Simulation summary

β-sodium gallate
functional: HSE06
calculated least direct gap: 4.66 eV
calculated band gap with spin-orbit coupling: 4.66 eV

L21 TmPd₂Sn
functional: r²SCAN
states at the Fermi level per eV per atom of its element (Tm 5d): 0.48
states at the Fermi level per eV per atom of its element (Pd 4d): 0.26
states at the Fermi level per eV per atom of its element (Sn 5s): 0.032
states at the Fermi level per eV per atom of its element (Sn 5p): 0.51

ScZrTa₂C₄ (space group I4/mmm, No. 139)
functional: r²SCAN
calculated band gap with spin-orbit coupling: 0.00 eV

V₃CrIr₆ (space group P2₁/m, No. 11)
functional: r²SCAN
net magnetic moment: 0.00 μB/atom

ScFe₂B₂ (space group I4/mmm, No. 139)
functional: r²SCAN
volume: 10.4 Å³/atom

Ba2AmSnO6 (space group Fm-3m)
functional: r²SCAN shifted to the HSE06 gap
direct absorption at 589 nm: 0.00 per μm
efficiency of an ideal solar cell 0.5 μm thick by direct absorption: 7.3 %

aluminum thiophosphate (space group P-42c, No. 112)
functional: r²SCAN + SOC
valence spin splitting: 0.00 meV
conduction spin splitting: 0.00 meV

Ti₂Fe₄Ga₃ (space group P-3m1, No. 164)
functional: r²SCAN
formation energy: -0.20 eV/atom

CsRb₂HfBr₈ (space group P2/m, No. 10)
functional: r²SCAN+rVV10
interband ε2 (3 eV): 0.01
interband ε2 (5 eV): 1.8

RaSeO₃ (space group P2₁/m, No. 11)
functional: r²SCAN shifted to the HSE06 gap
refractive index at 589 nm (at 18° from c): 1.75
refractive index at 589 nm (along b): 1.87
refractive index at 589 nm (at 35° from a): 1.88

Ru2CrAl (space group P4/mmm)
functional: r²SCAN
colour CIELAB (L*): 80
colour CIELAB (a*): 4
colour CIELAB (b*): 1
colour CIELAB (C*): 4

spinel Dy₂CdS₄
functional: r²SCAN+rVV10 shifted to the HSE06 gap
direct absorption at 589 nm: 0.63 per μm
efficiency of an ideal solar cell 0.5 μm thick by direct absorption: 12.9 %

MnFeO₄ (space group P2/c, No. 13)
functional: r²SCAN+U
plasma frequency: 1.31 eV
rms Fermi velocity: 1.70 ×10⁵ m/s
resistivity times mean free path: 53.2 ×10⁻¹⁶ Ω m²
lowest plasma frequency: 0.92 eV
highest plasma frequency: 1.73 eV
resistivity times mean free path along best axis: 33.0 ×10⁻¹⁶ Ω m²

Tm₂ReC₂ (space group Pnma, No. 62)
functional: r²SCAN
shear modulus: 87.1 GPa
Young's modulus: 216 GPa
Poisson ratio: 0.24
density: 11.6 g/cm³
hydrostatic bulk modulus: 140 GPa
universal anisotropy index: 0.30

NaMgP (space group P4/nmm)
functional: r²SCAN shifted to the HSE06 gap
calculated onset above band gap: 0.01 eV
onset of direct absorption at 10 per μm: 3.39 eV
direct absorption at 589 nm: 0.00 per μm
efficiency of an ideal solar cell 0.5 μm thick by direct absorption: 13.2 %

SrMgSnBr6 (space group P42nm)
functional: r²SCAN+rVV10
mean Bader charge (Sr): 1.59 e
mean Bader charge (Mg): 1.72 e
mean Bader charge (Sn): 1.23 e
mean Bader charge (Br): -0.76 e

Ta₆W₅Fe (space group Immm, No. 71)
functional: r²SCAN
states at Fermi level with spin-orbit coupling: 0.50 per eV per atom
cohesive energy with spin-orbit coupling: 7.37 eV/atom

C₁₈H₁₀Cl₂N₂ (space group P2₁/c, No. 14)
functional: r²SCAN+rVV10
calculated band gap: 2.24 eV

LaYPt₄Sn₂ (space group P-6m2, No. 187)
functional: r²SCAN
states at the Fermi level: 0.47 per eV per atom

MgAlB₄ (space group Pbam, No. 55)
functional: r²SCAN
plasma frequency: 5.14 eV
rms Fermi velocity: 10.7 ×10⁵ m/s
resistivity times mean free path: 20.4 ×10⁻¹⁶ Ω m²
lowest plasma frequency: 3.16 eV
highest plasma frequency: 7.57 eV
resistivity times mean free path along best axis: 9.65 ×10⁻¹⁶ Ω m²

SrCu₂ (space group P6/mmm, No. 191)
functional: r²SCAN
states at the Fermi level: 0.37 per eV per atom

ordered MoTe₀.₅Se₀.₅S (space group P3m1, No. 156)
functional: r²SCAN+rVV10
permittivity at 633 nm (ε1): 18
permittivity at 633 nm (ε2): 8.9

Gd4Cu2O (space group I4/mmm), 155Gd Mössbauer spectrum
functional: r²SCAN
mean isomer shift against a source in SmPd3: 0.27 mm/s

SmYNBr3 (space group C2/m)
functional: r²SCAN+rVV10
formation energy: -2.13 eV/atom

Fr3Rb2AtO6 (space group C2/m)
functional: r²SCAN shifted to the HSE06 gap
refractive index at long wavelengths: 1.86
electronic permittivity: 3.47
refractive index at 589 nm: 1.93
birefringence at long wavelengths: 0.029
birefringence at 589 nm: 0.048
onset of direct absorption at 1 per μm: 2.86 eV

Am₅CmN₆ (space group C2/m, No. 12)
functional: r²SCAN
resistivity times mean free path along worst axis: 22.9 ×10⁻¹⁶ Ω m²
spin polarisation of current: 100 %

Pd₄PtSn₁₀ (space group R-3m, No. 166)
functional: r²SCAN
states at Fermi level with spin-orbit coupling: 0.33 per eV per atom

Pd6GaAs (space group P4/mmm)
functional: r²SCAN
states at the Fermi level: 0.36 per eV per atom

LiPb₂OsO₆ (space group P2₁/c, No. 14)
functional: HSE06
calculated band gap: 0.00 eV

AuAsO₂ (space group C2, No. 5)
functional: r²SCAN+rVV10
distance to the next valence band: 1.90 eV

NdAu₃Al₇ (space group R-3c, No. 167)
functional: r²SCAN
unscreened plasma energy of free electrons: 3.62 eV
least unscreened plasma energy over polarisations: 2.34 eV
lowest plasmon: 15.25 eV
sunlight absorbed by an opaque piece: 42 %
daylight through a 10 nm film: 15 %
width of hyperbolic range: 0.00 eV

tetragonal zirconium dihydride
functional: r²SCAN
shear modulus: 26.8 GPa
Young's modulus: 75.5 GPa
Poisson ratio: 0.41
density: 5.64 g/cm³
hydrostatic bulk modulus: 137 GPa
universal anisotropy index: 4.2
expt.: density = 5.61 g/cm³ (298 K), bulk modulus = 119 GPa (body-centred tetragonal, powder, synchrotron X-ray diffraction in diamond anvil cell)